NbCd3 (space group Pm-3m) | GGA-PBEsol | formation energy: 0.11 eV/atom
chromium diboride (space group P63/mmc) | r2SCAN+rVV10 | bulk modulus: 301 GPa; vs experiment: CrB2 (P6/mmm): bulk modulus = 228 GPa
Hg2STe (space group P4/mmm) | SevenNet-l3i5 (machine-learned potential) | formation energy: 0.05 eV/atom
wurtzite cadmium selenide (space group P63mc), +3% uniaxial strain along [11-20], other dimensions held | MS2 | calculated band gap: 0.98 eV; vs experiment: unstrained CdSe (P63mc): band gap = 1.74 eV (300 K)